Simulation summary

With DFT (PBE), we obtain for the (0001) surface of TaMo4 [R-3m] (9.1 Å film) an electronic density of states near the Fermi level (within about 0.2 eV) of 0.783 states/eV per atom.

Calculations on TiSi [Cmmm] (under +1.2% of biaxial strain in the (100) plane) with DFT (PBEsol) yield a lattice parameter along the a axis of 3.571 angstrom, a length of lattice vector b of 4.176 angstrom and a unit-cell parameter c of 3.831 angstrom.

Calculations on Al₂InGaSb₄ [P-42m] with r2SCAN meta-GGA yield a directionally averaged hole effective mass (harmonic mean) of 0.134 m0 and an Al₃InSb₄–InGa₃Sb₄ mixing energy (P-43m endmembers as reference) of 1.956 meV per atom.

Calculations on an isolated sheet of Sn₂GeSe₆ [C2/m] (1 layer) with r2SCAN+D3(BJ) yield an EA of 5.46 eV.

With DFT (PBEsol), we obtain for a CoAu₃Cu₂Sn₆(10-10) slab [P-3m1] (7.2 Å film) a work function of 4.29 eV.

Calculations on a neutral H interstitial in Mg14MoGa [Amm2] (32-atom cell) with r2SCAN meta-GGA yield an electronic density of states near the Fermi level (within about 0.4 eV) of 0.480 states/eV per atom.

Calculations on rock-salt HfC with DFT (PBE) yield a lattice parameter along the a axis of 4.652 angstrom, a ρ_calc of 12.57 g/cc, a mean nearest-neighbour distance of 2.326 angstrom and a mean separation ⟨d⟩ between carbon and its 6 closest neighbors of 2.326 angstrom. Experimentally, HfC (Fm-3m) has a = 4.64 Å (powder, X-ray diffraction) and a density of 12.67 g/cm³ (rock salt, theoretical density).

With DFT-LDA, we obtain for an isolated sheet of 2H-WSSe (4 layers) a cleavage energy E_cl of 0.28 J/m^2.

Calculations on a NbC(10-10) slab [P6₃/mmc] (5.4 Å film) with DFT (PBE) yield a γ_surf of 2.38 J/m^2. As measured, NbC (Fm-3m) has a mean surface energy of 2.35 J/m².

Calculations on a bcc W(110) slab (13.4 Å film) with DFT (PBEsol) yield a work function of 4.92 eV. In the lab, it shows a work function of 5.25 eV (bcc, (110) face, thermionic emission).

Calculations on a rock-salt TiN(001) slab [Fm-3m] (14.7 Å film) with DFT (PBE) yield a work function of 2.83 eV. Experimentally, TiN (Fm-3m) has a work function of 3.74 eV.

Calculations on BaCaMo₂O₈ [I-4] with DFT (PBE) (remark: doubtful) yield an effective mass of electrons of 2.31 m0.